First-principles data

## TiPtZn (Cmcm)
SevenNet-l3i5 (machine-learned potential) results
atomic volume: 15.7 Å³/atom

## Na2SrSe2 (P-3m1)
AM05 results
atomic volume: 27.7 Å³/atom

## LiSc$_{2}$TaO$_{6}$ (#146), +1.5% biaxial strain in the (0001) plane
optPBE-vdW results
atomic volume: 12.1 Å³/atom

## hexagonal Y₃CuSnSe₇ (yttrium copper tin selenide) (P6₃)
HSE06 hybrid DFT results
atomic volume: 24.3 Å³/atom

## TiIrPdCu (#216)
PET-OMAD-S (machine-learned potential) results
atomic volume: 13.7 Å³/atom

## trigonal ordered TaW₀.₅Mo₀.₅P₂ (P3m1)
r2SCAN meta-GGA results
atomic volume: 15.1 Å³/atom

## Li$_{2}$InGaO$_{4}$ (#82), at 12 GPa
PET-OMat-S+D3(BJ) (machine-learned potential) results
atomic volume: 10.6 Å³/atom

## K4OBr2 (I4/mmm)
optPBE-vdW results
atomic volume: 31.9 Å³/atom
observed: volume 31.25 Å³/atom (diffraction)

## V$_{4}$Au$_{3}$ (#191)
DFT (PBEsol) results
atomic volume: 15.4 Å³/atom

## Ga$_{2}$Al$_{4}$P$_{3}$Sb$_{3}$ (#115)
SOGGA results
atomic volume: 24.2 Å³/atom

## Rb2AsOF5 (I4mm), +1% biaxial strain in the (110) plane
SevenNet-l3i5 (machine-learned potential) results
atomic volume: 19.2 Å³/atom

## Ga$_{4}$PAs$_{3}$ (#121)
DFT-LDA results
atomic volume: 21.4 Å³/atom

## tetraindium tritelluride (In$_{4}$Te$_{3}$) (#166)
DFT-LDA results
atomic volume: 28.9 Å³/atom
observed: In4Te3 (Pnnm): volume 31.62 Å³/atom (diffraction)

## Ca$_{5}$VO$_{6}$ (#12), -2% uniaxial strain along [010]
r2SCANh results
remark: not the ground state
atomic volume: 12.8 Å³/atom

## TaPbP (#129)
rev-vdW-DF2 results
atomic volume: 20.5 Å³/atom

## In$_{2}$AlN$_{3}$ (#156), at 10 GPa
r2SCAN meta-GGA results
atomic volume: 13.1 Å³/atom

## BaLaPt$_{4}$ (#216)
r2SCAN+SOC results
atomic volume: 20.5 Å³/atom

## γ′-gallium selenide (#166), at 1 GPa
HSE06+D3 results
atomic volume: 24.2 Å³/atom
observed: GaSe (P63/mmc) at ambient pressure: volume 24.24 Å³/atom (diffraction)

## tellurantimony (antimony telluride), +1.6% uniaxial strain along [1-100]
rVV10 results
atomic volume: 34.3 Å³/atom
observed: unstrained Sb2Te3 (R-3m): volume 31.24 Å³/atom (diffraction)

## stannite-type Cu$_{2}$ZnSiTe$_{4}$, +1.2% biaxial strain in the (100) plane
HSE06 hybrid DFT results
atomic volume: 27.2 Å³/atom

## Cd$_{3}$Hg$_{5}$S$_{6}$Se$_{2}$ (#156)
r2SCAN+rVV10+SOC results
atomic volume: 26.0 Å³/atom

## NaSnS2 (R-3m)
r2SCAN+SOC results
atomic volume: 22.0 Å³/atom

## Zn$_{3}$Ag$_{3}$Al$_{2}$ (#189)
r2SCAN meta-GGA results
atomic volume: 16.1 Å³/atom

## In$_{3}$GaAs$_{4}$ (#38)
r2SCAN meta-GGA results
atomic volume: 27.0 Å³/atom